monoclinic KCu4AsS4 (P21) by optB88-vdW => cell parameter a 6.530 Å, b lattice parameter 6.434 Å, c-axis length 9.618 Å, ∠(a, c) 102.48 deg
In4Se3 (Pnnm) by MS2 => cell parameter a 12.315 Å, b lattice parameter 15.152 Å, c-axis length 4.130 Å; vs experiment: a = 15.297, b = 12.308, c = 4.081 Å (orthorhombic layered, X-ray diffraction, on the paper's own axes)
CsHoZnTe3 (Cmcm) by rVV10 => cell parameter a 4.440 Å, b lattice parameter 16.708 Å, c-axis length 11.732 Å; vs experiment: a = 4.376, b = 16.721, c = 11.582 Å (153 K, diffraction, on the paper's own axes)
Bi4GeTe7 (P-3m1) by AM05 => cell parameter a 4.347 Å, c-axis length 24.110 Å; vs experiment: a = 4.351 Å (trigonal)
monoclinic CdP4 (cadmium tetraphosphide) (P21/c) by LAK => cell parameter a 5.391 Å, b lattice parameter 5.240 Å, c-axis length 7.738 Å, ∠(a, c) 99.26 deg; vs experiment: a = 5.27, b = 5.19, c = 7.66 Å (X-ray diffraction, on the paper's own axes)
Pd2TiIn (Fm-3m) by PBE0 => cell parameter a 6.421 Å; vs experiment: a = 6.365 Å
chalcopyrite silver aluminum disulfide by HSEsol => cell parameter a 5.658 Å, c-axis length 10.354 Å; vs experiment: a = 5.707, c = 10.28 Å (chalcopyrite, 298 K)
tetragonal YNi2B2C (yttrium nickel borocarbide) (I4/mmm) by revPBE+D3 => cell parameter a 3.500 Å, c-axis length 10.306 Å; vs experiment: a = 3.52 Å (approximate)
orthorhombic silicon monophosphide (Cmc21) by RPBE (remark: it relaxed far from the starting structure) => cell parameter a 3.558 Å, b lattice parameter 20.737 Å, c-axis length 18.350 Å; vs experiment: a = 3.526, b = 20.563, c = 13.666 Å (single crystal, 293 K, single-crystal X-ray diffraction, on the paper's own axes)
C15 RbBi2 by r²SCAN => cell parameter a 9.628 Å; vs experiment: a = 9.609 Å (C15)
B1 lanthanum monosulphide by rVV10 => cell parameter a 5.926 Å; vs experiment: a = 5.854 Å
defect chalcopyrite HgIn2Te4 (I-4) by revTPSS => cell parameter a 6.312 Å, c-axis length 12.498 Å; vs experiment: a = 6.186, c = 12.37 Å (defect chalcopyrite (uncertain), 298 K)
hexagonal MnPtGa (P63/mmc) by GGA-PBEsol => cell parameter a 4.289 Å, c-axis length 5.390 Å; vs experiment: a = 4.331, c = 5.574 Å (300 K, neutron powder diffraction)
monoclinic WAl4 (Cm) by vdW-DF2 => cell parameter a 5.349 Å, b lattice parameter 18.118 Å, c-axis length 5.321 Å, ∠(a, c) 100.31 deg
KBiSe2 (R-3m) by PBE+D3 => cell parameter a 4.249 Å, c-axis length 22.893 Å; vs experiment: a = 4.264, c = 23.029 Å (298 K, synchrotron powder diffraction)
C40 VSi2 (P6422) by revPBE => cell parameter a 4.586 Å, c-axis length 6.390 Å; vs experiment: a = 4.562, c = 6.359 Å (hexagonal, CrSi2 type)
K2CuIn3Se6 (C2/c) by r2SCAN0 => cell parameter a 11.527 Å, b lattice parameter 11.534 Å, c-axis length 21.311 Å, ∠(a, c) 97.81 deg
caesium silver antimony chloride double perovskite by LAK => cell parameter a 10.802 Å; vs experiment: a = 10.713 Å (powder X-ray diffraction)
orthorhombic LuCoC2 (Amm2) by revPBE => cell parameter a 3.483 Å, b lattice parameter 4.494 Å, c-axis length 5.970 Å; vs experiment: a = 3.423, b = 4.489, c = 5.992 Å (orthorhombic CeNiC2-type, 298 K, Amm2 setting, single crystal XRD, on the paper's own axes)
cubic tricobalt tetraoxide by rVV10 => cell parameter a 8.155 Å; vs experiment: a = 8.085 Å (powder XRD)
cristobalite-like boron orthophosphate by PBE0 => cell parameter a 4.392 Å, c-axis length 6.658 Å; vs experiment: a = 4.34, c = 6.65 Å (tetragonal, grown by chemical transport)
BaFeSi4O10 (P4/ncc) by BLYP => cell parameter a 7.627 Å, c-axis length 16.668 Å; vs experiment: a = 7.495, c = 16.05 Å (gillespite, X-ray diffraction)
orthorhombic Ga2SnGeS6 (Fdd2) by r²SCAN => cell parameter a 7.233 Å, c-axis length 11.844 Å; vs experiment: a = 7.229, b = 45.366, c = 11.607 Å (298 K, diffraction, on the paper's own axes)
Lu5In3 (P63/mcm) by SCAN => cell parameter a 8.758 Å, c-axis length 6.306 Å
lacunar spinel GaV4Se8 (F-43m) by vdW-DF-cx => cell parameter a 10.094 Å; vs experiment: a = 10.135 Å (diffraction)
melilite-type Ca2ZnSi2O7 by revPBE => cell parameter a 7.966 Å, c-axis length 5.115 Å; vs experiment: a = 7.87, c = 5.01 Å (melilite, 298 K, X-ray diffraction)
rhombohedral Co3Sn2S2 (R-3m) by BLYP => cell parameter a 5.559 Å, c-axis length 13.415 Å; vs experiment: a = 5.364, c = 13.166 Å (298 K, neutron powder diffraction)
trigonal LiCaAlF6 (lithium calcium hexafluoroaluminate) (P-31c) by PBE0 => cell parameter a 5.016 Å, c-axis length 9.687 Å; vs experiment: a = 5.008, c = 9.643 Å
sulvanite copper niobium sulfide (P-43m) by r2SCAN+D3 => cell parameter a 5.430 Å; vs experiment: a = 5.501 Å (powder XRD)
α-Cd3P2 (P42/nmc) by RPBE => cell parameter a 8.979 Å, c-axis length 12.626 Å; vs experiment: a = 8.74, c = 12.28 Å (D5_9)
monoclinic K2Sn2S5 (C2/c) by BLYP => cell parameter a 11.586 Å, b lattice parameter 8.230 Å, c-axis length 11.902 Å, ∠(a, c) 107.94 deg
Ba2B6O9(OH)4 (P21) by r2SCAN+D4 => cell parameter a 6.806 Å, b lattice parameter 8.700 Å, c-axis length 8.432 Å, ∠(a, c) 100.61 deg